Calculated properties

PBEsol run on CoPd3B2 (cobalt palladium boride) (Fmm2) finished: near-Fermi-level density of states (DOS, window half-width ≈ 0.2 eV) = 0.629 states/eV per atom, spin polarisation near the Fermi level = -30.74 %, largest on-site spin moment = 1.161 μ_B
HSE06@PBE run on Ba3HfSn2O9 (barium hafnium tin oxide) (P4/mmm), uniaxial strain ε = +0.5% along [110] finished: calculated Eg^dir = 3.496 eV
PBE run on NaGaSi2O6 clinopyroxene, uniaxial strain ε = +2.25% along [010] finished: calculated Eg^dir = 4.112 eV
PBE+D3(BJ) run on GaB7N4P4 (Pmm2), at 2 GPa finished: volume per atom = 11.7 Å3/atom
PBEsol run on gallium (Ga) (I-43d) finished: near-Fermi-level density of states (DOS, window half-width ≈ 0.2 eV) = 0.393 states/eV per atom
PBEsol run on TaCr3Si4 (tantalum chromium silicide) (R3) finished: unit-cell edge length a = 6.566 Å, unit-cell parameter c = 8.240 Å, mass per unit volume = 7.274 g/cc, ⟨dNN⟩ = 2.343 Å, minimum first-shell distance around Si = 2.299 Å, d_max from Si to its first coordination shell = 3.054 Å
PBEsol run on HfSn2S4Se2, isolated sheet (remark: doubtful) finished: IP = 6.41 eV
AM05 run on CoCu5Sn6 intermetallic (R-3), biaxial ε∥ = -1.5%, (0001) plane finished: near-Fermi-level density of states (DOS, window half-width ≈ 0.4 eV) = 0.430 states/eV per atom
MACE-MPA-0 (machine-learned potential) run on AuPb2Sn2 intermetallic (Ccc2) (remark: without LO-TO splitting) finished: top zone-centre optical mode = 108 cm⁻¹
PBEsol run on Ge2ZrSnO6 (Fm-3m) (remark: without LO-TO splitting) finished: top zone-centre optical mode = 874 cm⁻¹
mBJ run on Na6S5O (P31m), +3.6% biaxial strain in the (0001) plane finished: calculated Eg^dir = 2.048 eV
PET-OMat-S (machine-learned potential) run on Nb5As6 (niobium arsenide) (P63/mcm) finished: lowest zone-center optical phonon frequency (negative if imaginary) = -73.05 cm⁻¹
PBE run on ferroelectric lithium tantalate, biaxial ε∥ = +3.6%, (0001) plane (remark: doubtful) finished: reciprocal of the direction-averaged inverse hole effective mass = 2.586 m0
LDA run on MgCd3O4 (P3m1) finished: volume per atom = 14.7 Å3/atom
PET-OMat-S+D3(BJ) (machine-learned potential) run on orthorhombic silicon disulfide finished: volume per atom = 23.8 Å3/atom [measured: volume = 24.65 Å³/atom (diffraction)]
GW (G0W0 from PBE) run on wurtzite zinc telluride finished: calculated Eg^dir = 2.300 eV [measured: ZnTe (P63mc): band gap = 2.3 eV (nanostructure, micro-photoluminescence of single nanowires at room temperature)]
PBE run on PbBi (P-6m2) finished: near-Fermi-level density of states (DOS, window half-width ≈ 0.2 eV) = 0.599 states/eV per atom, Fermi-surface average of vF = 10.73 10⁵ m/s
PBE run on CuIn2Al3O8 (copper indium aluminum oxide) (Cm) finished: volume per atom = 11.4 Å3/atom
LDA run on Na4Ag4Se2TeS (I4mm), uniaxial strain ε = -0.8% along [100] finished: unit-cell parameter c = 14.22 Å, mass per unit volume = 5.674 g/cc, ⟨dNN⟩ = 2.768 Å, minimum first-shell distance around Ag = 2.648 Å, d_max from Ag to its first coordination shell = 3.274 Å, mean ε_trans = 0.277 %
PBE+U run on Li4VReO6 (lithium vanadium rhenium oxide) (C2/c) finished: volume per atom = 9.3 Å3/atom
HSE06@PBE run on SiGeN2F2 (Cmmm) finished: calculated Eg^dir = 3.333 eV
r2SCAN run on CsBiRe2O8 (cesium bismuth rhenium oxide) (P-3m1), biaxial ε∥ = +3%, (0001) plane finished: volume per atom = 22.5 Å3/atom
PBE run on Pb2HfTiO6 (lead hafnium titanium oxide) (Pmm2), biaxial ε∥ = +0.8%, (001) plane finished: d_max from Pb to its first coordination shell = 2.948 Å, strain component in the direction normal to (001) = -1.224 %
PBE run on MnFeTe2 (manganese iron telluride) (P-3m1) (remark: doubtful) finished: near-Fermi-level density of states (DOS, window half-width ≈ 0.2 eV) = 0.467 states/eV per atom, spin polarisation near the Fermi level = 39.61 %
HSE06 run on Ge4SSeTe2 (Pm), (001)-plane biaxial strain: -2.4%, cell clamped out of plane finished: calculated Eg^dir = 0.957 eV
PBE+D3(BJ) run on Ca2In (Pnma), +2% biaxial strain in the (001) plane finished: near-Fermi-level density of states (DOS, window half-width ≈ 0.4 eV) = 0.786 states/eV per atom
rev-vdW-DF2 run on FeCl2 (C2/m), +0.5% uniaxial strain along [010] (remark: not the ground state; doubtful) finished: near-Fermi-level density of states (DOS, window half-width ≈ 0.4 eV) = 0.937 states/eV per atom
PET-OMat-S (machine-learned potential) run on W2CSi (R-3m) finished: volume per atom = 13.1 Å3/atom
LDA run on Fe9Pt2Pd intermetallic (P4/mmm) finished: magnetization M = 1.93 Bohr magnetons per atom
PBEsol run on In2Ga2AsSb3 (Cm), biaxial ε∥ = +1.5%, (001) plane finished: volume per atom = 30.4 Å3/atom
PBE run on CsRbSc2Se4 (cesium rubidium scandium selenide) (C2/m), uniaxial strain ε = -1% along [001] finished: d_max from Se to its first coordination shell = 2.780 Å, mean ε_trans = 0.245 %
PBEsol run on HfWO4 (Pc), +4.5% shear strain between [001] and [010] finished: E_strain = 8.806 meV/atom, τ = 5.770 GPa